DFT results

Na2AlH5 (P4/mmm) was studied in GGA-PBEsol (remark: without LO-TO splitting), where its highest-frequency Γ mode without LO–TO splitting equals 1910 1/cm.

Within r²SCAN, geikielite (magnesium titanate) is found to have a lowest zone-centre optic mode frequency (negative when imaginary) of 226.7 1/cm, a lattice thermal conductivity at 300 K, averaged over x, y and z of 11.92 W/m·K, a κ_lat ⊥ c at 300 K of 12.28 W/m·K, a c-axis lattice thermal conductivity at 300 K of 11.20 W/m·K and a Tr(κ_L)/3 at 300 K with zero isotopic mass variance of 12.05 W/m·K. Measurements on it find a thermal conductivity of 7.53 W/(m K) (commercial dielectric ceramic grade) and a thermal conductivity of 6.7 W/(m K) (ceramic, 298 K, 1.7% porosity).

Within GGA-PBEsol, Zn4InGaO7 (P63/mmc) (-3.6% biaxial strain in the (11-20) plane, other dimensions held) (remark: doubtful: two programs disagree under PBEsol) is found to have an E_strained − E_unstrained of 35.71 meV per atom.

Ge4S2SeTe (P4mm) was studied in GGA-PBEsol, where its ΔE_f equals -0.19 eV atom⁻¹.

RbK2I3 (P-3m1) was studied in GGA-PBEsol (remark: without LO-TO splitting), where its highest-frequency Γ mode without LO–TO splitting equals 127 1/cm.

Within PBE0, Al2BP3 (P3m1) (at 3 GPa) is found to have a calculated band gap E_g of 2.36 eV.

Within r²SCAN+D3(BJ)-ATM+SOC, ZrMoSn2S8 (C2/m) is found to have a calculated band gap E_g of 0.00 eV.

Within HSE, YPd2Zn (Fm-3m) is found to have a near-Fermi-level density of states (DOS, window half-width ≈ 0.2 eV) of 0.469 states/eV per atom and a ⟨v_F⟩ of 7.908 10⁵ m/s.

Mg4LaY (F-43m) was studied in mBEEF, where its volume per atom equals 26.9 A^3/atom.

Within HSE, SrAuO2 (R-3m) is found to have a near-Fermi-level density of states (DOS, window half-width ≈ 0.4 eV) of 1.069 states/eV per atom.

Within HSE, TiZn2Ga (P4/mmm) is found to have a volume per atom of 14.9 A^3/atom.

Within r²SCAN+rVV10, TaWSe2Te2 (P3m1) (+1% biaxial strain in the (0001) plane, other dimensions held) is found to have a lowest zone-centre optic mode frequency (negative when imaginary) of 18.51 1/cm.

Within GGA-PBEsol, CdZn2In2O6 (R3m) (+1.5% biaxial strain in the (11-20) plane) (remark: without LO-TO splitting) is found to have a highest-frequency Γ mode without LO–TO splitting of 676 1/cm.

Within rev-vdW-DF2, BaIn2TeSe3 (C2) is found to have an electron effective mass of 0.33 m0.

Pd2In3 (P-3m1) (-1.6% biaxial strain in the (0001) plane) was studied in SCAN (remark: doubtful: the k-mesh, or the interpolation on it, may be too coarse), where its E_strained − E_unstrained equals 7.531 meV per atom and its average in-plane stress (tensile positive) equals -3.703 GPa.

tungsten mononitride (Pm-3m) (+1% biaxial strain in the (001) plane) was studied in LDA, where its volume per atom equals 11.5 A^3/atom. In the lab, unstrained WN (P-6m2) shows a volume of 10.23 Å³/atom (diffraction).

Within r²SCAN+D3(BJ)-ATM, LiLu2NbO6 (R3) is found to have a calculated band gap E_g of 4.21 eV.

Within r²SCAN, PbRe2O6 (P-31m) is found to have a magnetic moment per atom of 0.44 μB/atom.

Within r²SCAN, Zr3Cu2AuAl3 (P-62m) is found to have a near-Fermi-level density of states (DOS, window half-width ≈ 0.2 eV) of 0.327 states/eV per atom.

Y2Si (Cmcm) was studied in HSE (remark: doubtful: it includes the strain energy of another functional's geometry), where its ΔE_f equals -0.67 eV atom⁻¹.

Within LDA, CuCoS2 (P2_1/m) is found to have a ΔE_f of -0.43 eV atom⁻¹.

La2InN (P6_3/mmc) was studied in PET-OMat-S (machine-learned potential), where its ΔE_f equals -0.86 eV atom⁻¹.

In2AlP3 (P-3m1) (-1% biaxial strain in the (0001) plane) was studied in HSE, where its calculated band gap E_g equals 0.00 eV.

Rb3WS4 (I-43m) was studied in MS-B86bl, where its ΔE_f equals -0.91 eV atom⁻¹.